Simulation summary

We ran rev-vdW-DF2 on NbSeS [No. 160] and found that its barrier to sliding is 2.08 meV/Å² and its barrier to sliding, at the harder gap if there are two is 2.08 meV/Å². We ran r2SCAN meta-GGA on the (010) facet of Ba2Ti11O24 [No. 1] and found that its surface energy is 0.82 J/m². When the (011) facet of Ru5CuAl6 [No. 71] is calculated with RPBE, the work function is 4.30 eV. When Nb4SiTe4 [No. 55] is calculated with r2SCAN meta-GGA, the formation energy is -0.73 eV per atom. We ran r2SCAN+rVV10 on Y2AgTe [No. 63] and found that its volume is 26.8 Å³ per atom. We ran HSE06 hybrid DFT on alpha-Sm2S3 (remark: 4f levels left out) and found that its calculated least direct gap is 1.31 eV and its calculated band gap with spin-orbit coupling is 1.29 eV. Experimentally, it has a band gap of 1.71 eV (orthorhombic). We ran r2SCAN0 on BaHf7AsO16 [No. 1] and found that its formation energy is -3.50 eV per atom. We ran r2SCAN+rVV10 on Tl9NdTe6 [I4/m] and found that its density is 8.70 g/cm³ and its energy above competing phases is -8 meV/atom. When MgHgSi2As4 [I-4] is calculated with r2SCAN+rVV10, the elongation of the equilibrium shape is 1.03, the flatness of the equilibrium shape is 1, the share of the equilibrium shape on its main form of face is 30 %, the mean surface energy of the equilibrium shape is 0.80 J/m², the formation energy of a 5 nm particle is -0.078 eV per atom and the sphericity of the equilibrium shape is 0.95. We ran r2SCAN meta-GGA on 6H-perovskite Ba3ZrIr2O9 and found that its shear modulus is 73 GPa and its Young's modulus is 188 GPa. When RbCO2N4 [C2/c] is calculated with r2SCAN+rVV10, the shear modulus is 9 GPa and the Young's modulus is 25 GPa. We ran r2SCAN meta-GGA on HgZnGe2As4 [No. 82] and found that its shear modulus is 37 GPa and its Young's modulus is 92 GPa. When Ca2ZnGa3 [Cm] is calculated with r2SCAN meta-GGA, the volume is 20.7 Å³ per atom. We ran r2SCAN meta-GGA on B2 LuCd and found that its net magnetic moment is 0.00 μB per atom. When beta-ZrMo2O8 is calculated with G0W0 from r2SCAN, the calculated band gap by G0W0 is 4.79 eV. When Sc3S2 [No. 166] is calculated with DFT (PBEsol), the bulk modulus is 89 GPa. When ZnWO4 [No. 13] is calculated with r2SCAN+rVV10, the volume is 10.8 Å³ per atom. In experiments on it, the volume is 11.03 Å³/atom (diffraction). We ran r2SCAN meta-GGA on RuCuZn2 [No. 123] and found that its density is 9.51 g/cm³, its energy above competing phases is -15 meV/atom, its cohesive energy is 3.42 eV/atom and its states at Fermi level is 0.36 per eV per atom. We ran the study of adsorption in HSE06 (starting from r2SCAN's structures) on the (130) facet of Sr2PtAs2 [No. 36] and found that its adsorption energy of S by HSE06 is -1.18 eV. We ran r2SCAN meta-GGA on the (021) facet of Li16Ta15NbO48 [No. 8] and found that its surface energy is 0.81 J/m². When In7Ga24BN32 [No. 215] is calculated with r2SCANh, the formation energy is -0.48 eV per atom. When TiFeAl [No. 38] is calculated with r2SCAN meta-GGA, the largest atomic moment is 2.45 μB, the magnetisation is 0.29 T and the size of the spin polarisation at Fermi level is 2 %. We ran r2SCAN meta-GGA on ScGaO3 [No. 221] and found that its volume is 10.4 Å³ per atom. We ran r2SCAN meta-GGA on Mn2Si [No. 62] and found that its density is 6.17 g/cm³, its energy above competing phases is 78 meV/atom, its cohesive energy is 3.98 eV/atom and its states at Fermi level is 0.44 per eV per atom. In the lab, Mn2Si (phase not stated) shows a density of 6.2 g/cm³ (288 K).